DFT results

At the PBEsol level, ZnSe in P63/mmc shows a volume of 18 Å³/atom. In experiments on ZnSe (F-43m), the volume is 22.76 Å³/atom (diffraction).